DFT results

SevenNet-0 (machine-learned potential) predicts that TiGe (titanium germanide) in P6$_3$/mmc, hexagonal has a volume of 17.8 Å³/atom.
HISS predicts that BaSrTa$_4$O$_{12}$ (barium strontium tantalum oxide) in P2/m, monoclinic (remark: doubtful) has a hole mass (harmonic mean over directions) of 1.590 m_e.
MACE-MPA-0 (machine-learned potential) gives the Ba-Al-Au compound Ba$_2$AlAu in Amm2, orthorhombic a shear modulus (Hill average) of 7.64 GPa, a Young's modulus (Hill average) of 20.65 GPa, a Poisson's ratio (Hill average) of 0.352, a longitudinal speed of sound in a polycrystal of 2.405 km/s, a transverse speed of sound in a polycrystal of 1.150 km/s and an elastic Debye temperature of 116.8 K.
GW (G0W0@r2SCAN) predicts that Sc8Te7S5 in C2 has a calculated band gap of 1.36 eV.
BLYP+D3 predicts that Cs$_2$PoI$_6$ in I4/m, tetragonal ((001) plane strained biaxially by +4.5%, remaining dimensions unchanged) (remark: doubtful) has an energy relative to the unstrained cell of 21.70 meV/atom and a mean in-plane stress, positive in tension of 1.349 GPa.
r2SCAN meta-GGA gives AgCNS in R3m a density of 3.034 g/cm³, a mean distance to the nearest neighbour of 1.544 Å, a lattice constant a of 4.250 Å, a lattice constant c of 17.42 Å and a mean distance from the Ag site to its first shell of neighbours of 2.196 Å. In experiments on AgCNS (C2/c), the density is 3.746 g/cm³.
MS-B86bl gives the Hf-Nb-Zn compound Hf$_2$NbZn in P4/mmm, tetragonal a formation energy of -0.09 eV/atom.
HSE06 hybrid DFT predicts that Mn$_2$AlB$_2$ MAB phase in Cmmm, orthorhombic ([100] axis strained uniaxially by -2%) has a calculated band gap of 0.00 eV. Experimentally, unstrained Mn2AlB2 (Cmmm) has a band gap of 0 eV (metallic, no gap).
rev-vdW-DF2 predicts that Po$_3$TeCl$_4$ in Cm, monoclinic (remark: doubtful: it includes the strain energy of another functional's geometry) has an energy of mixing from PoCl and TeCl in the C2/m structure of -2.009 meV/atom.
PET-MAD-S 1.6 (machine-learned potential) predicts that the Sr-Zn-Al compound SrZn$_3$Al$_4$ in P4/mmm, tetragonal has a volume of 19.1 Å³/atom.
HSEsol+SOC predicts that Ca$_3$IrAl$_3$Si$_2$ (calcium iridium aluminum silicide) in P$\bar{6}$2m, hexagonal (remark: doubtful) has a density of states within about 0.2 eV of the Fermi level of 0.502 states/eV per atom.
WC gives the Ti-Mo-Pt-Ni compound TiMoPtNi in Pmmm, orthorhombic (in the unit cell of VMoPtNi) a net magnetic moment of 0.00 μB/atom.
r2SCAN+rVV10 predicts that Zr$_3$S$_4$Te$_2$ in P$\bar{3}$m1, trigonal (6 GPa) has a density of states within about 0.2 eV of the Fermi level of 0.232 states/eV per atom.
HSE06 hybrid DFT predicts that the Zr-Hf-Mo compound ZrHf$_2$Mo in P4/mmm, tetragonal has a volume of 20.8 Å³/atom.
GAM gives B2NP in Pmc21 (-3.6% biaxial strain in the (100) plane, other dimensions held) an energy relative to the unstrained cell of 48.50 meV/atom and a mean in-plane stress, positive in tension of -26.09 GPa.
HSEsol gives LaCu2In3 in P6/mmm a bulk modulus of 82 GPa.